Simulation summary

According to PBE, Hf5SiN8 (F-43m, cubic) has a B_0 of 224 GPa.
At the PET-OMAD-S (machine-learned potential) level, Al7GaP4As4 (Pmm2, orthorhombic) shows an average volume per atom of 21.6 Å³/atom.
At the rVV10 level, NbS2 (P63/mmc) (at 8 GPa) shows a N(E) within ~0.2 eV of E_F of 0.838 states/eV per atom.
According to LDA, an atomically thin sheet of CoVS2Br2 (both in-plane lattice constants changed by +2.25%) has a mean nearest-neighbour distance of 2.321 Å, a vertical distance between the top and bottom atoms of 5.502 Å, a shortest V–neighbor distance in the first coordination shell of 2.354 Å and a maximum distance from V to its first-shell neighbors of 2.486 Å.
According to PBE, Li2NiCuO4 (I-4m2, tetragonal) (remark: doubtful: it includes the strain energy of another functional's geometry) has a heat of formation of -1.16 eV per atom.
According to PBE, TiTaNb2 (Pmmm, orthorhombic) has a N(E) within ~0.2 eV of E_F of 1.680 states/eV per atom and a ⟨v_F⟩ of 3.969 10⁵ m/s.
According to PBE+U, FeCoNb2O8 (Cm, monoclinic) has a magnetic moment per atom of 0.08 μB/atom.
According to PBEsol, Ti4MoN5 (R-3m, rhombohedral) (+1.5% uniaxial strain parallel to [0001]) has an a-axis length of 2.956 Å, a cell length c of 37.51 Å, a density ρ of 6.276 g/cm^3, a mean nearest-neighbour distance of 2.105 Å, a shortest N–neighbor distance in the first coordination shell of 2.087 Å and a maximum distance from N to its first-shell neighbors of 2.171 Å.
At the PBEsol level, Ta3AlC (Pm-3m) shows a B_0 of 221 GPa.
According to PBEsol, CrMoN2 (P-3m1, trigonal) (remark: doubtful) has a N(E) within ~0.2 eV of E_F of 0.682 states/eV per atom and a ⟨v_F⟩ of 4.368 10⁵ m/s.
According to GFN1-xTB (tight binding), TiRu3O8 (C2/m, monoclinic) (-3% uniaxial strain parallel to [001]) has a ΔE vs. the undeformed cell of 2.517 meV per atom and a tension-positive uniaxial stress of -3.605 GPa.
At the PBEsol level, AgAl (P3m1, trigonal) shows an average volume per atom of 16.3 Å³/atom. In experiments on AgAl (R-3m), the volume is 17.18 Å³/atom (diffraction).
At the PBE level, CdGeNSb (P3m1, trigonal) shows a heat of formation of 0.27 eV per atom.
At the r2SCAN+D3(BJ) level, W2Se3S (Pm) shows a total energy with respect to the Cm-ordered phase of 1.706 meV per atom.
According to r2SCAN, Cd2HgF6 (P-3m1, trigonal) (remark: doubtful) has a hole eff. mass (directional harmonic avg.) of 2.909 m_0.
According to PBE, BiAlS3 (R3c, rhombohedral) (pressurized to 0.5 GPa) has a calculated VBM–CBM gap of 1.38 eV.